Computed values

RS-DDH predicts that manganese(II) niobate (space group C2/m) has a net spin moment of 0.56 Bohr magnetons per atom.
rVV10 gives ZrSnS3Se (space group P3m1) a highest Γ-point phonon frequency of the simulation cell of 316.2 cm-1.
DFT-HSE06 predicts that InGa3Al4As8 (space group R3m) has a calculated minimum vertical band gap of 1.369 eV.
DFT (LDA) gives Cr2S3 (space group R-3c) a max. atomic spin moment m$_{s}$ of 3.236 Bohr magnetons. In experiments on Cr2S3 (β, R-3), the ordered moment is 1.82 μB (for Cr, 4.2 K, Cr III site).
PET-OMAD-S (machine-learned potential) gives Sn2GeSi (space group I212121) an isotropic shear modulus μ (Hill approximation) of 25.34 GPa, an isotropic Young's modulus in the Voigt–Reuss–Hill (VRH) scheme of 65.71 GPa, a Hill-averaged Poisson ratio of 0.297, an empirically estimated Vickers hardness of 3.826 GPa, a longitudinal wave velocity of the polycrystalline aggregate of 4.141 km s⁻¹ and a polycrystalline transverse sound velocity of 2.226 km s⁻¹.
DFT-PBEsol predicts that Ti2Au3 (space group C2/m) has a net spin moment of 0.27 Bohr magnetons per atom.
DFT-HSE06 gives 4H-tin(IV) sulfide a calculated energy band gap of 1.75 eV. In experiments on it, the band gap is 2.22 eV (4-layer polytype, optical absorption).
vdW-DF3-opt2 gives KAlSe$_{2}$ (space group C2) an enthalpy of formation of -1.10 eV per atom.
DFT-PBEsol gives Fr$_{2}$NaGaClF$_{5}$ (space group I4mm) a V/N of 19.6 Å³/atom.
DFT-PBEsol predicts that antiperovskite Ca3SnO (space group Pm-3m) (remark: doubtful) has a lowest q = 0 optical phonon frequency ν$_{opt}$ (minus sign if imaginary) of 115.6 cm-1.
DFT-PBEsol predicts that ferroelectric LN (remark: without LO-TO splitting) has a highest optical phonon frequency at Γ of 877 cm-1. As measured, LiNbO3 (R-3) has a highest zone-centre phonon of 738 cm⁻¹ (powder, Raman scattering).
DFT-PBEsol predicts that GaAl$_{3}$P$_{2}$Bi$_{2}$ (space group R3m) (remark: without LO-TO splitting) has a highest optical phonon frequency at Γ of 414 cm-1.
PBE0+SOC predicts that zinc tin trioxide (space group Amm2) has a lowest q = 0 optical phonon frequency ν$_{opt}$ (minus sign if imaginary) of 48.79 cm-1.
PET-OMAD-S+D3(BJ) (machine-learned potential) gives GeSiC$_{2}$ (space group P-6m2) (+0.5% uniaxial strain parallel to [1-100]) a strain energy per atom of 0.369 meV atom⁻¹ and a longitudinal stress in uniaxial tension (+) or compression (−) of 1.898 GPa.
MS-PBEl predicts that aluminium arsenate (space group I-4) ((001)-plane biaxial strain: +3%) has a V/N of 17.7 Å³/atom. In experiments on unstrained AlAsO4 (P3121), the volume is 13.61 Å³/atom (173 K, diffraction).
DFT (LDA) predicts that Tl$_{2}$HgSiSe$_{4}$ (space group I-42m) ((100)-plane biaxial strain: -1.5%) has a calculated minimum vertical band gap of 0.729 eV.
DFT-PBEsol gives Ni$_{3}$Zn$_{3}$Al (space group R-3m) a calculated energy band gap of 0.00 eV.
PBEsol+SOC predicts that TiWP2 (space group P-3m1) has an enthalpy of formation of -0.84 eV per atom.
r2SCAN-L predicts that CdRhNiPb (space group F-43m) has a V/N of 17.1 Å³/atom.
optB88-vdW predicts that TaWTi$_{2}$Si$_{4}$ (space group Pmm2) has a density of states within about 0.2 eV of the Fermi energy of 0.477 states/eV per atom.
DFT-r2SCAN gives BaSrBiSbO$_{6}$ (space group Cm) (remark: without LO-TO splitting) a highest optical phonon frequency at Γ of 678 cm-1.
DFT-PBEsol gives AgZnVS2O2 (space group C2) a crystal density of 4.085 g/cm^3, a mean nearest-neighbor separation of 1.974 Å, a unit-cell parameter a of 7.161 Å, a b of 9.109 Å, a c of 5.098 Å and a β angle of the conventional unit cell of 128.5 °.
PET-OMat-S (machine-learned potential) gives Ga$_{2}$AsSb (space group Cm) (-1.5% uniaxial strain parallel to [100]) a lowest q = 0 optical phonon frequency ν$_{opt}$ (minus sign if imaginary) of 44.05 cm-1.
DFT-HSE06 predicts that Sc$_{2}$Si$_{2}$S$_{7}$ (space group C2/m) has a calculated energy band gap of 2.25 eV.
optB88-vdW gives Pt3SiGe4 (space group R3m) a density of states within about 0.2 eV of the Fermi energy of 0.397 states/eV per atom.
DFT-HSE06 gives RbAuH$_{2}$I$_{4}$ (space group I222) a calculated energy band gap of 3.25 eV.
BEEF-vdW predicts that HfZrN$_{2}$O (space group I4mm) (+1.5% uniaxial strain parallel to [110]) has a V/N of 17.9 Å³/atom.
DFT-r2SCAN gives MgTl2SiTe4 (space group I-42m) (+3% uniaxial strain along [100], other dimensions held) a strain energy per atom of 2.881 meV atom⁻¹ and a longitudinal stress in uniaxial tension (+) or compression (−) of 0.905 GPa.
DFT-r2SCAN gives SnSiS$_{4}$ (space group I-4) a crystal density of 2.997 g/cm^3, a mean nearest-neighbor separation of 2.176 Å, a unit-cell parameter a of 5.746 Å, a c of 9.233 Å and a mean distance d$_{avg}$ of the 4 nearest atoms from the Sn site of 2.422 Å.
TM predicts that Fr2K4I4BrCl (space group Cm) has a V/N of 43.7 Å³/atom.
DFT-r2SCAN gives Mg$_{2}$Zn$_{3}$S$_{2}$Te$_{3}$ (space group R3m) an enthalpy of formation of -0.89 eV per atom.
TASK predicts that Ag$_{2}$AlBSe$_{4}$ (space group I-4) has an electron band mass of 0.19 m_0.